Computed values

In the lab, unstrained TiO2 (rutile, P42/mnm) shows a smallest direct gap of 3.2 eV. HSE gives rutile (TiO2) ((110) in-plane biaxial strain of +3%) a calculated direct gap Eg,dir of 3.346 eV.

SevenNet-0 (machine-learned potential) gives SrAl2ZrO6 in P4/mmm (at 6 GPa) an atomic volume of 10.1 A^3/atom.

LDA gives AgLiO in P4/mmm (at 2.5 GPa) a DOS within ~0.2 eV of EF of 0.099 states/eV per atom.

r²SCAN gives NbW in No. 65 a K0 of 244 GPa.

GW (G₀W₀@PBE) gives SnSi2 in No. 44 a calculated VBM–CBM gap of 0.73 eV.

LDA predicts that CdAlS2Cl in No. 10 (under an applied pressure of 4.5 GPa) has a harmonic average of the effective mass of holes over crystal directions of 0.932 m₀.

PBE+U predicts that Na3Mn2F7 in No. 139 has a unit-cell parameter a of 4.202 Å and a lattice constant c of 20.22 Å.

LDA gives Mg2CeCu9 in No. 194 (remark: doubtful) a DOS within ~0.4 eV of EF of 0.895 states/eV per atom.

PBE+D3(BJ) gives PbCdSeTe in R3m an electron effective mass of 0.40 m₀.

LDA predicts that CSi13 in No. 146 has a calculated VBM–CBM gap of 0.65 eV.

GGA-PBE gives Mn6AgAlC2 in No. 123 (remark: doubtful: it includes the strain energy of another functional's geometry) a ΔEf of -0.06 eV/atom.

MACE-MPA-0 (machine-learned potential) predicts that MoSi3C4 in P3m1 (+1.5% shear strain between [11-20] and [1-100]) has an energy difference ΔE with respect to the unstrained lattice of 0.948 meV/atom and a shearing stress of 1.829 GPa.

GGA-PBEsol predicts that Pb2FeN2 in No. 139 has a DOS within ~0.2 eV of EF of 0.634 states/eV per atom, a spin polarization near the Fermi level of -24.28 % and a maximum spin magnetic moment on a single atom of 2.784 μB.

PBE+U gives GdCuPt6O8 in Pm-3 a ΔEf of -1.09 eV/atom.

HSE06@PBE gives B6N5P in No. 189 (under an applied pressure of 3 GPa) a calculated direct gap Eg,dir of 1.463 eV.

r²SCAN predicts that ZrNF in No. 216 has a Poisson's ratio (Voigt–Reuss–Hill average) of 0.343, a polycrystalline longitudinal sound velocity of 7.332 km/s, a transverse wave speed cT in a polycrystalline solid of 3.582 km/s and a θD from elastic constants of 529.4 K.

r²SCAN gives CdZnSi2O6 in R3 an electron effective mass of 0.34 m₀.

Stillinger-Weber (force field) predicts that Cd2Zn2Se3Te in No. 6 has a lowest ω_opt(Γ) (< 0 if imaginary) of 70.63 cm⁻¹.

GGA-PBEsol predicts that TaNb3Co8 in No. 160 ((0001) in-plane biaxial strain of -1.5%) has a calculated VBM–CBM gap of 0.00 eV.

Measurements on unstrained La2CuO4 (Cmce) find a density of 7.03 g/cm³ (single crystal, annealed in N2). Measurements on unstrained La2CuO4 (tetragonal K2NiF4 type, I4/mmm) find a = 3.778, c = 13.093 Å. GGA-PBEsol predicts that T-La2CuO4 in I4/mmm (+3.6% biaxial strain in the (110) plane) has a unit-cell parameter a of 3.765 Å, a lattice constant c of 13.52 Å, a density ρ of 7.043 g cm⁻³, a mean NN distance of 2.159 Å, a shortest Cu–neighbor distance in the first coordination shell of 1.882 Å and a d_max from Cu to its first coordination shell of 1.882 Å.

PBE+D3(BJ) predicts that Ti3V2S2Se8 in No. 156 has a ΔEf of -1.00 eV/atom.

GGA-PBEsol gives NbMoGa10 in No. 148 (with the lattice vectors of NbMoAl10) a DOS within ~0.4 eV of EF of 0.245 states/eV per atom.

Experimentally, MoN (hexagonal, ordered, P63mc) has a band gap of 0 eV (a metal, no gap). PBE+D2 predicts that zinc blende MoN has a calculated VBM–CBM gap of 0.00 eV.

r²SCAN predicts that Ta2VC3 in No. 71 ((001)-plane biaxial strain: +2.4%, cell clamped out of plane) has a DOS within ~0.2 eV of EF of 0.462 states/eV per atom, an energy difference ΔE with respect to the unstrained lattice of 28.16 meV/atom and a ⟨σ∥⟩ (tension positive) of 16.99 GPa.

In experiments on SrRuO3 (Pnma) at ambient pressure, the volume is 12.08 Å³/atom (diffraction). r²SCAN gives cubic SrRuO3 in No. 221 (under an applied pressure of 5 GPa) (remark: doubtful) an atomic volume of 12.0 A^3/atom.

GGA-PBEsol predicts that thortveitite-type Cd2V2O7 ((001)-plane biaxial strain: -3.6%, cell clamped out of plane) has a calculated VBM–CBM gap of 2.21 eV.

When Cd0.5Zn0.5S0.5Se0.5 (wurtzite, P63mc) is measured, the band gap is 2.43 eV (film, 300 K, optical transmission). PBE+D3(BJ) predicts that CdZnSSe in No. 156 has a calculated direct gap Eg,dir of 1.360 eV.

GGA-PBE predicts that InAlPAs in No. 31 has a lowest ω_opt(Γ) (< 0 if imaginary) of 42.94 cm⁻¹.

SevenNet-0 (machine-learned potential) gives Zn2SSe in No. 156 (uniaxial strain ε = +1% along [11-20]) an atomic volume of 22.0 A^3/atom.

GGA-PBEsol predicts that Li3Bi in No. 194 has an atomic volume of 20.5 A^3/atom.

GGA-PBEsol gives Y5Ni2Bi in No. 140 ((001) in-plane biaxial strain of +2.4%) an energy difference ΔE with respect to the unstrained lattice of 6.506 meV/atom and a ⟨σ∥⟩ (tension positive) of 1.810 GPa.

GGA-PBEsol predicts that vacancy-ordered double perovskite Cs2PtCl6 (uniaxial strain ε = +1% along [111]) has a harmonic average of the effective mass of holes over crystal directions of 3.308 m₀, an energy difference ΔE with respect to the unstrained lattice of 0.090 meV/atom and an axial stress under uniaxial loading (tensile positive) of 0.186 GPa.